With r2SCAN+rVV10, from the optical spectrum, we obtain for Bi₄Sn₄InSb₃ in P3m1 a plasma frequency of the conduction electrons of 4.15 eV.

With DFT-r2SCAN, we obtain for beryllium diphosphide in I4₁/amd a D_calc of 2.51 g cm⁻³, a cohesion energy of 3.86 eV/atom and a DOS at E_F of 0.009 per eV per atom. Experiment gives BeP2 (phase not stated) a density of 2.49 g/cm³.

With DFT-r2SCAN, we obtain for Al₁₂Fe₇WSi₁₀ in R3 an E_f of 0.00 eV/atom.

Calculations on Bi₅Y₆Te₇ in C222 with r2SCAN+rVV10 yield an atomic volume of 29.4 A^3/atom.

With DFT-r2SCAN, we obtain for PdZn₂HgO₄ in P2/m a D_calc of 6.51 g cm⁻³, a signed distance to the hull of all other phases (positive above) of 123 meV/atom and a cohesion energy of 3.30 eV/atom.

With DFT-r2SCAN, we obtain for TiZr₆N₆H₂ in R3m a λ⟨ω²⟩ (r2SCAN) of 574 meV² and a r2SCAN logarithmically averaged phonon energy ħω_log of 30.8 meV.

With Meep, on r2SCAN with the gap of HSE06, we obtain for CaSrSbI in R3m a wire-grid polarizer extinction ratio at 193 nm of 22.4 dB and a wire-grid polarizer transmittance at 193 nm of 27 %.

Calculations on Nb5S4 in I4/m with DFT-r2SCAN yield a D_calc of 6.33 g cm⁻³, a signed distance to the hull of all other phases (positive above) of 12 meV/atom, a cohesion energy of 5.91 eV/atom and a DOS at E_F of 0.53 per eV per atom.

Calculations on Ba₂OSe in Pmmn with r2SCAN+rVV10 yield an atomic volume of 29.2 A^3/atom.

With DFT-r2SCAN, we obtain for AgCuP₄ in P2₁/c a shear modulus of elasticity of 44 GPa and a Young's modulus of 114 GPa.

Calculations on WMoO6 in Pm with r2SCAN+rVV10 yield a D_calc of 6.35 g cm⁻³, a signed distance to the hull of all other phases (positive above) of 48 meV/atom and a cohesion energy of 6.10 eV/atom.

Calculations on the delta-tungsten monocarbide (101̄0) surface with DFT-r2SCAN yield a surface energy of 3.96 J/m2. Experiment gives WC (P-6m2) a mean surface energy of 2.8 J/m².

With DFT-r2SCAN, we obtain for the AlLa₃Po₆ (110) surface in Cmc2₁ an ionization energy of 4.33 eV.

Calculations on AlGaBe₆Ag₂O₁₀ in Pm with Boltzmann equation in r2SCAN yield a coherence fraction κ_C/(κ_P + κ_C) at 300 K from r2SCAN BTE calculations of 1.50 % and a mean relative phonon linewidth at 300 K (r2SCAN) of 0.6 %.

With DFT-r2SCAN, we obtain for rubidium chloride in P6₃/mmc an atomic volume of 36.0 A^3/atom. Experimentally, RbCl (Fm-3m) has a volume of 35.60 Å³/atom (diffraction).

Calculations on TiMn₅O₁₂ in Cmmm (gap: HSE06, wavelength: 193, thickness: 500) with r2SCAN with independent particles and HSE06's gap, at long wavelengths yield a static refractive index in the independent-particle approximation of 2.81 and a static birefringence Δn (IPA) of 0.183.